Simulation summary

Calculations on CsCl-type LiPb with GGA-PBE yield an average volume per atom of 22.6 Å³/atom. Measurements on it find a volume of 21.84 Å³/atom (diffraction).
With GGA-PBEsol, we obtain for D022 NbPd₃ (I4/mmm, No. 139) an average volume per atom of 15.0 Å³/atom. When it is measured, the volume is 14.90 Å³/atom (diffraction).
Calculations on rock-salt ZrN (Fm-3m) with PET-MAD-S 1.6 (machine-learned potential) yield an average volume per atom of 12.2 Å³/atom. As measured, it has a volume of 11.99 Å³/atom (diffraction).
With rev-vdW-DF2, we obtain for ordered SnS₁.₅Se₀.₅ (C2/m, No. 12) an average volume per atom of 24.0 Å³/atom.
Calculations on high-temperature clinoenstatite (MgSiO3) (C2/c) with MACE-MPA-0+D3(BJ) (machine-learned potential) yield an average volume per atom of 10.9 Å³/atom. As measured, MgSiO3 (Pbca) has a volume of 10.39 Å³/atom (diffraction).
Calculations on ordered Mg₀.₂Zn₀.₈Te (R3m, No. 160) with PET-OMat-S (machine-learned potential) yield an average volume per atom of 30.5 Å³/atom.
With r²SCAN, we obtain for LuAlO3 (R3c) an average volume per atom of 10.0 Å³/atom.
With GGA-PBEsol, we obtain for YSc₂N₃ (Immm, No. 71) an average volume per atom of 12.2 Å³/atom.
With GGA-PBEsol, we obtain for Bi₃Se₂S (P-3m1, No. 164) an average volume per atom of 26.0 Å³/atom.
With PET-MAD-S 1.6+D3(BJ) (machine-learned potential), we obtain for ordered HgTe₀.₅Se₀.₅ (P-4m2, No. 115) an average volume per atom of 32.0 Å³/atom.
Calculations on CaFI (P6₃/mmc, No. 194) with GGA-PBE yield an average volume per atom of 37.7 Å³/atom.
Calculations on TiNbGeSi₃ (C2, No. 5) with SevenNet-l3i5 (machine-learned potential) yield an average volume per atom of 14.9 Å³/atom.
Calculations on In5As4Sb (I-4m2) with MACE-MPA-0 (machine-learned potential) yield an average volume per atom of 31.0 Å³/atom.
With r²SCAN, we obtain for Cd3PbS2Se2 (I4/mmm) an average volume per atom of 23.3 Å³/atom.
With GGA-PBE, we obtain for InGa₂Sb₃ (Imm2, No. 44) an average volume per atom of 32.1 Å³/atom.
With CHGNet 0.3.0+D3(BJ) (machine-learned potential), we obtain for In3GaSe4 (Cm) an average volume per atom of 27.6 Å³/atom.
With PBE+D3, we obtain for Ga₂AsN (P-4m2, No. 115) an average volume per atom of 17.0 Å³/atom.
With AM05, we obtain for ordered Ge₀.₃₇₅Si₀.₆₂₅ (Cm, No. 8) an average volume per atom of 21.3 Å³/atom.
Calculations on NbIrGe (Pnma) with PET-OMat-S (machine-learned potential) yield an average volume per atom of 15.9 Å³/atom. In the lab, NbIrGe (Pnma) shows a volume of 15.52 Å³/atom (diffraction).
With r²SCAN, we obtain for Cu₆ZnBi (P-6m2, No. 187) an average volume per atom of 13.9 Å³/atom.
With LDA, we obtain for Na3Ta2SbO9 (P-3m1) an average volume per atom of 12.0 Å³/atom.
With GGA-PBE, we obtain for ordered Sn₀.₇₅Ge₀.₂₅ (P3m1, No. 156) an average volume per atom of 33.4 Å³/atom.
With GGA-PBE, we obtain for Ta₂WCN₂ (Amm2, No. 38) an average volume per atom of 11.5 Å³/atom.
With r²SCAN, we obtain for ordered ThAs₀.₂₅P₀.₇₅ (Im-3m, No. 229) an average volume per atom of 23.0 Å³/atom.